AuInSeTe (R3m); PBEsol; DOS within ~0.2 eV of EF: 0.140 states/eV per atom
TaW2Ti (Pmmm); PBE; DOS within ~0.2 eV of EF: 1.213 states/eV per atom; ⟨vF⟩: 4.526 10⁵ m/s
trigonal Au3CsSe2 (P-3m1); PBEsol; volume: 29.6 Å^3/atom [experimental value: volume 29.64 Å³/atom (diffraction)]
monoclinic MoS6Sn2 (C2/m), uniaxial [100] strain of +2%; rev-vdW-DF2; unit-cell parameter a: 19.89 angstrom; length of lattice vector b: 3.511 angstrom; c-axis length: 5.565 angstrom; calculated density: 4.496 g cm⁻³; nearest-neighbor distance averaged over all atoms: 2.491 angstrom; smallest first-neighbour distance of tin: 2.563 angstrom
monoclinic N5Sc3Y2 (C2/m), +3% biaxial strain in (100), no Poisson relaxation; r²SCAN; nearest-neighbor distance averaged over all atoms: 2.275 angstrom; smallest first-neighbour distance of nitrogen: 2.194 angstrom; longest N bond length in the first coordination shell: 2.496 angstrom
tetragonal AuNiPdZn (P4_2/mmc); PET-OMat-S (machine-learned potential) (remark: doubtful: the cells may differ in a second way, such as a distortion that only some of them made, so their differences needn't come from the stated change); ΔE relative to the F-43m configuration: -17.41 meV per atom
orthorhombic Ge2HfNbO8 (Pmm2); PBE+D3(BJ); formation enthalpy: -2.20 eV/atom
InGaSe2 (P-6m2); PBE+D3(BJ); unit-cell parameter a: 3.900 angstrom; c-axis length: 16.25 angstrom; calculated density: 5.314 g cm⁻³; nearest-neighbor distance averaged over all atoms: 2.557 angstrom
rhombohedral GeO6SiSn2 (R3); WC; harmonic average of the effective mass of holes over crystal directions: 0.493 mₑ
Li4MoFe3P4 (Amm2), -2% biaxial strain in the (100) plane; LDA; DOS within ~0.4 eV of EF: 0.599 states/eV per atom; spin polarisation near the Fermi level: -23.47 %; largest on-site spin moment: 0.934 μB
Ni4GeSi (Pmmn), -0.8% uniaxial strain along [010]; PBE; DOS within ~0.4 eV of EF: 0.544 states/eV per atom; total energy per atom referenced to zero strain: 0.571 meV per atom; uniaxial stress σ (positive in tension): -2.142 GPa
cubic CoLiSc2 (Fm-3m); LDA; incompressibility: 95 GPa
HfMoN2 (P-6m2); PBE; volume: 10.9 Å^3/atom
inverse spinel Cd2O4Sn (Imma); revPBE; theoretical band gap: 0.31 eV
VNbO4 (Cmmm), -3.6% uniaxial strain along [100]; PBEsol; unit-cell parameter a: 6.332 angstrom; length of lattice vector b: 6.613 angstrom; c-axis length: 3.032 angstrom; calculated density: 5.437 g cm⁻³; nearest-neighbor distance averaged over all atoms: 1.957 angstrom; smallest first-neighbour distance of vanadium: 1.943 angstrom
YInO2Se (P2/m), at 10 GPa; PBE; theoretical band gap: 0.00 eV
ZrSnS4, sheet; LDA; formation enthalpy: -0.98 eV/atom
monoclinic Mo4S5Se3 (Cm), -3.6% biaxial strain in (100), no Poisson relaxation; PET-MAD-S 1.6+D3(BJ) (machine-learned potential); total energy per atom referenced to zero strain: 41.22 meV per atom; mean in-plane normal stress in the tension-positive convention: -10.24 GPa
trigonal Au3CsO2 (P-3m1); MACE-MPA-0 (machine-learned potential) (remark: doubtful: it relaxed to a cell whose proportions differ from the given one's by over 8%; without LO-TO splitting); highest-frequency Γ mode without LO–TO splitting: 488 1/cm
B4N3P (P3m1); PBEsol; unit-cell parameter a: 2.689 angstrom; c-axis length: 9.118 angstrom; calculated density: 3.380 g cm⁻³; nearest-neighbor distance averaged over all atoms: 1.607 angstrom
GeSe2 (Fdd2), +0.75% biaxial strain in the (001) plane; PBE; longest Ge bond length in the first coordination shell: 2.409 angstrom
orthorhombic In7NP6 (Imm2), under +1.2% shear between [010] and [001]; GFN1-xTB (tight binding); total energy per atom referenced to zero strain: 0.375 meV per atom; shear stress τ: 0.395 GPa
CuAu-ordered AlGaN2, uniaxial [001] strain of -3%; LDA; volume: 10.6 Å^3/atom
orthorhombic CGe2O6 (C222); MACE-MPA-0 (machine-learned potential); volume: 13.4 Å^3/atom
tetragonal Ba2InO6Sb (P4/mmm); PET-MAD-S 1.6 (machine-learned potential) (remark: without LO-TO splitting); highest-frequency Γ mode without LO–TO splitting: 704 1/cm
pyrochlore Bi2O7Sn2; B3LYP; theoretical band gap: 4.33 eV [experimental value: Bi2O7Sn2 (phase not stated): optical gap 2.79 eV (powder, direct-transition Tauc plot, UV-vis diffuse reflectance)]
L12 Pt3Zn (Pm-3m); r²SCAN+rVV10 (remark: doubtful); ⟨vF⟩: 4.174 10⁵ m/s
cubic Cd2O7V2 (Fd-3m); TPSS (remark: doubtful); harmonic average of the effective mass of holes over crystal directions: 0.893 mₑ
monoclinic GaInN2 (Cm); GFN1-xTB (tight binding); volume: 14.9 Å^3/atom
monoclinic Al2GaN3 (Cm); PBE; volume: 11.0 Å^3/atom
Ba2Fe4S3Se3 (Amm2), +4.5% shear strain between [010] and [001]; PBEsol (remark: doubtful); DOS within ~0.4 eV of EF: 0.680 states/eV per atom; total energy per atom referenced to zero strain: 2.666 meV per atom; shear stress τ: 0.938 GPa
hexagonal AgIn (P-6m2), (11-20)-plane biaxial strain: +2%; MACE-MPA-0 (machine-learned potential); volume: 21.5 Å^3/atom